{"formula": "trigonal HRbSbSc", "sg": "P3m1", "xc": "WC", "heat of formation [eV atom⁻¹]": -0.5}
{"formula": "monoclinic PbSiSnSr2", "sg": "Pm", "xc": "DFT-HSE06", "V/N [Å^3/atom]": 31}
{"formula": "monoclinic Mo3S3Se2Te", "sg": "Cm", "case": "(001)-plane biaxial strain: +0.75%", "xc": "SCAN0", "calculated Eg (direct) [eV]": 2.595}
{"formula": "WC-type MoP", "case": "(11-20)-plane biaxial strain: -1%", "xc": "DFT-r2SCAN", "electronic density of states near the Fermi level (within about 0.2 eV) [states/eV per atom]": 0.378, "average vF [10⁵ m/s]": 6.327, "direction-averaged Drude plasma frequency [eV]": 5.525, "mean ρ0 × λ over crystal directions [10⁻¹⁶ Ω m²]": 11.32, "strain energy [meV/atom]": 4.365, "mean in-plane stress σ∥ (positive = tensile) [GPa]": -4.924}
{"formula": "TiIr2Ga", "sg": "I4/mmm", "xc": "MACE-MPA-0 (machine-learned potential)", "lowest zone-center optical phonon frequency (negative if imaginary) [cm^-1]": 93.81}
{"formula": "CaCd2Sb2", "sg": "C2/m", "xc": "PET-OMAD-S (machine-learned potential)", "Hill shear modulus [GPa]": 18.28, "isotropic Young's modulus in the Voigt–Reuss–Hill (VRH) scheme [GPa]": 48.13, "maximum zone-centre vibrational frequency of the computational cell [cm^-1]": 170.4, "VRH Poisson's ratio": 0.317, "longitudinal wave velocity of the polycrystalline aggregate [km/s]": 3.350, "isotropic aggregate VS [km/s]": 1.736}
{"formula": "Ba2LaRuO6", "sg": "R-3", "measured": "Ba2LaRuO6 (P-1): volume = 15.59 Å³/atom (diffraction)", "xc": "DFT-r2SCAN", "remark": "not the ground state", "V/N [Å^3/atom]": 16}
{"formula": "trigonal Al3InN6Sc2", "sg": "P-3m1", "case": "(0001)-plane biaxial strain: +1.6%", "xc": "DFT-r2SCAN", "cell length a [Å]": 3.100, "c-axis length [Å]": 14.87, "density [g/cc]": 4.961, "average distance from each atom to its closest neighbor [Å]": 2.144, "minimum first-shell distance around Sc [Å]": 2.224, "longest Sc bond length in the first coordination shell [Å]": 2.225}
{"formula": "trigonal La3S6Y", "sg": "P3m1", "case": "(11-20)-plane biaxial strain: -0.5%", "xc": "GAM", "V/N [Å^3/atom]": 27}
{"formula": "tetragonal In2N4ScY", "sg": "P4/mmm", "case": "(001)-plane biaxial strain: +2.4%", "xc": "PET-OMAD-S (machine-learned potential)", "V/N [Å^3/atom]": 13}
{"formula": "MgHgZnTe3", "sg": "Pmm2", "xc": "DFT-PBEsol", "V/N [Å^3/atom]": 32}
{"formula": "rhombohedral Mg2O6SbY", "sg": "R3", "xc": "DFT-r2SCAN", "heat of formation [eV atom⁻¹]": -2.7}
{"formula": "cubic MgSe4Zn3", "sg": "P-43m", "xc": "DFT-PBEsol", "CBM effective mass [mₑ]": 0.11}
{"formula": "LiSc2NbO6", "sg": "R3", "xc": "DD-r2SCANH", "calculated energy band gap [eV]": 6.4}
{"formula": "hexagonal CrPb2", "sg": "P6_422", "xc": "DFT-PBEsol", "density [g/cc]": 10.52, "average distance from each atom to its closest neighbor [Å]": 3.159, "cell length a [Å]": 5.542, "c-axis length [Å]": 8.305, "average Pb-site bond length (10 nearest neighbors) [Å]": 3.201}
{"formula": "Ti2IrAg", "sg": "P4/mmm", "xc": "DFT-PBEsol", "heat of formation [eV atom⁻¹]": -0.4}
{"formula": "cubic CoIrMgZr", "sg": "F-43m", "case": "(110)-plane biaxial strain: +1.5%", "xc": "DFT-HSE06", "remark": "without LO-TO splitting", "highest optical phonon frequency at Γ [cm^-1]": 319}
{"formula": "TiNbNi2Zn2", "sg": "P-3m1", "case": "at 5 GPa", "xc": "rVV10", "electronic density of states near the Fermi level (within about 0.2 eV) [states/eV per atom]": 0.463}
{"formula": "orthorhombic C2N2Nb3Ti", "sg": "Pmm2", "xc": "DFT-PBEsol", "lowest zone-center optical phonon frequency (negative if imaginary) [cm^-1]": 131.1}
{"formula": "cubic perovskite BaO3Zr", "case": "+4.5% shear deformation between [110] and [001]", "measured": "unstrained BaO3Zr (cubic perovskite, Pm-3m): smallest direct gap = 4.89 eV (UV-visible transmittance)", "xc": "DFT-HSE06", "calculated Eg (direct) [eV]": 4.647}
{"formula": "tetragonal CaGeN", "sg": "P4/nmm", "case": "uniaxial [001] strain of +2%", "xc": "MACE-MPA-0 (machine-learned potential)", "remark": "without LO-TO splitting", "highest optical phonon frequency at Γ [cm^-1]": 716}
{"formula": "cubic H6LuNaRu", "sg": "F-43m", "xc": "DFT-r2SCAN", "remark": "doubtful", "direction-averaged hole mass mh (harmonic mean) [mₑ]": 9.235}
{"formula": "cubic MnTa", "sg": "Pm-3m", "xc": "DFT-r2SCAN", "V/N [Å^3/atom]": 14}
{"formula": "trigonal Hg2MgO3", "sg": "P3m1", "xc": "DFT (LDA)", "calculated energy band gap [eV]": 0.0}
{"formula": "orthorhombic Hg2SSe2Zn", "sg": "Cmc2_1", "xc": "DFT-r2SCAN", "V/N [Å^3/atom]": 26}
{"formula": "monoclinic GeH2S", "sg": "Cm", "xc": "optB86b-vdW", "V/N [Å^3/atom]": 19}
{"formula": "tetragonal SiZn2Zr", "sg": "P4/mmm", "xc": "DFT-PBEsol", "ρ(300 K) [μΩ-cm]": 9}
{"formula": "orthorhombic Ag2SSiTe2", "sg": "Cmc2_1", "xc": "SCAN+rVV10", "direction-averaged hole mass mh (harmonic mean) [mₑ]": 0.672}
{"formula": "orthorhombic AlLuMgO4", "sg": "Imma", "xc": "DFT-PBEsol", "CBM effective mass [mₑ]": 0.36}
{"formula": "hexagonal InLaO3", "sg": "P6_3/mmc", "case": "uniaxial [11-20] strain of -3%", "xc": "DFT-HSE06", "calculated Eg (direct) [eV]": 3.993, "strain energy [meV/atom]": 6.429, "uniaxial stress (tension positive) [GPa]": -4.402}
{"formula": "α-FeSi2", "case": "under uniaxial strain of +2% in the [001] direction, other dimensions fixed", "xc": "rVV10", "remark": "without LO-TO splitting", "highest optical phonon frequency at Γ [cm^-1]": 492}
{"formula": "rhombohedral AuBrO2Sr2", "sg": "R-3m", "xc": "DFT-r2SCAN", "remark": "doubtful", "direction-averaged hole mass mh (harmonic mean) [mₑ]": 6.383}